First-principles data

r2SCAN+SOC gives Ir₂Pt (Immm) (on the lattice of Ir2Ni) a calculated band gap of 0.0 eV.
r2SCAN predicts that titanium(IV) nitride (R3̄m) (remark: without LO-TO splitting) has a highest-frequency Γ mode without LO–TO splitting of 715 cm-1.
r2SCAN predicts that NaLi2Lu3S6 (C2/m) has a volume of 20 Å³/atom.
LDA predicts that TiIrCuGa (F-43m) has a calculated band gap of 0.0 eV.
r2SCAN predicts that Zr₃Ti₃Ge₂As (P6̄2m) (+2% biaxial strain in the (0001) plane) has an average DOS within approximately ±0.2 eV of the Fermi level of 0.368 states/eV per atom and an avg. in-plane stress (+ = tension) of 4.349 GPa.
GW (G₀W₀@r2SCAN) predicts that Cs₂KRbAu₂P₂ (Pm) (at 4 GPa) has a calculated direct gap Eg,dir of 1.544 eV.
r2SCAN gives Rb₂Sb₂STe₂Se (P1) a conduction-band effective mass of 0.54 m_e.
PBEsol predicts that Hf₄IrAu (P4/mmm) has an average DOS within approximately ±0.2 eV of the Fermi level of 0.504 states/eV per atom.
PBE0 predicts that K₂SCl₄ (I4/mmm) has a softest optical mode frequency at q = 0 (negative if unstable) of 55.43 cm-1.
r2SCAN predicts that V₂Ga (I4/mmm) (on the lattice of V2Al) has a ρph(300 K) in the ab plane of 20.94 uOhm cm, a phonon contribution to the c-axis resistivity at 300 K of 131.4 uOhm cm, an electron-phonon coupling constant λ of 0.441 and an electron mean free path at 300 K of 3.800 nm.
PBEsol gives CaInN (P4/nmm) (on the lattice of SrInN) (remark: without LO-TO splitting) a highest-frequency Γ mode without LO–TO splitting of 609 cm-1.
PBEsol predicts that La2P (I41/amd) has a ΔHf of -0.9 eV/atom.
HSEsol gives Zr₃In₂Al (P4/mmm) a calculated band gap of 0.0 eV.
PBEsol gives RuPt2AgAl2 (P-4m2) (remark: without LO-TO splitting) a highest-frequency Γ mode without LO–TO splitting of 326 cm-1.
PBEsol gives hexagonal InFeO₃ (P6₃/mmc) (at 3 GPa) (remark: not the ground state; doubtful) a softest optical mode frequency at q = 0 (negative if unstable) of 82.37 cm-1.
r2SCAN predicts that MgLaRhGe2 (I-4m2) has a ρ_calc of 6.899 g/cc, a mean nearest-neighbour distance of 2.707 angstrom, a cell parameter a of 4.208 angstrom, a unit-cell parameter c of 11.18 angstrom and an average distance from the Rh site to its 4 nearest neighbors of 2.595 angstrom.
mBEEF predicts that AlN (F-43m) (-3% biaxial strain in the (001) plane) has a calculated direct gap Eg,dir of 5.278 eV. When AlN (F-43m) is measured, the smallest direct gap is 5.93 eV (film, spectroscopic ellipsometry).
r2SCAN predicts that BaNiZnF₆ (P312) has a softest optical mode frequency at q = 0 (negative if unstable) of 70.47 cm-1.
PET-OMat-S (machine-learned potential) predicts that Pd₂Ga₃ (P3̄m1) has a bulk modulus B of 98 GPa.
r2SCAN gives Cd₂BeSeTe₂ (P3m1) a ΔHf of -0.6 eV/atom.
r2SCAN predicts that MoCoRh₅Al (Pmmm) has a ΔHf of -0.3 eV/atom.
PBEsol gives BaSnF6 (R-3m) a softest optical mode frequency at q = 0 (negative if unstable) of -41.49 cm-1.
PBEsol gives TiPt4Al (Cmmm) (+2% biaxial strain in the (001) plane) (remark: without LO-TO splitting) a highest-frequency Γ mode without LO–TO splitting of 363 cm-1.
MACE-MPA-0 (machine-learned potential) predicts that Ti₂AlN (R3m) has a volume of 13 Å³/atom.